| formula | space group | case | functional | volume [Å³/atom] | experimental value |
|---|---|---|---|---|---|
| hcp La | - | - | PBEsol | 34.4 | La (Fm-3m): volume 37.13 Å³/atom (diffraction) |
| monoclinic SrMg₂PbTe₄ | P2/m, No. 10 | - | PBEsol | 30.2 | - |
| Co5Pd2 | C2/m | - | PBEsol | 11.7 | - |
| tetragonal Nb₂Ir₂GaBi | I-42d, No. 122 | - | LDA | 19.1 | - |
| orthorhombic Ti₆CrSb₂ | Amm2, No. 38 | 3 GPa | PBEsol | 16.8 | - |
| LuNiGa5 | P4/mmm | +4.5% biaxial strain in the (001) plane | r2SCAN | 17.6 | - |
| orthorhombic Sc₅Sb | Cmmm, No. 65 | 0.5 GPa | CHGNet 0.3.0 (machine-learned potential) | 23.3 | - |
| tetragonal LaZnAlGaGe | P4mm, No. 99 | - | PET-OMAD-S (machine-learned potential) | 19.5 | - |
| stannite Cu₂HgGeS₄ | - | -2% biaxial strain parallel to (100) | LDA | 18.6 | unstrained Cu2HgGeS4 (I-42m): volume 19.84 Å³/atom (diffraction) |
| tetragonal Ba₂HgSe₂F₂ | P-4m2, No. 115 | - | HSE06 | 25.2 | - |
| L12 TiPd₃ | Pm-3m, No. 221 | under uniaxial strain of -1.2% in the [111] direction | LDA | 14.0 | unstrained TiPd3 (Pm-3m): volume 13.94 Å³/atom (diffraction) |
| hexagonal HfNiGa | P-62m, No. 189 | under uniaxial strain of +1% in the [0001] direction | MACE-MPA-0 (machine-learned potential) | 15.5 | - |
| orthorhombic Nb₅Mo | Cmmm, No. 65 | 16 GPa | r2SCAN | 16.3 | - |
| Mg3ZnO4 | Cmmm | - | r2SCAN+rVV10 | 9.3 | - |
| Ru3RhCo6 | P3m1 | +1.5% uniaxial strain along [1-100] | SevenNet-l3i5 (machine-learned potential) | 12.5 | - |
| orthorhombic LaY₅IrSe₂ | Amm2, No. 38 | - | r2SCAN | 25.7 | - |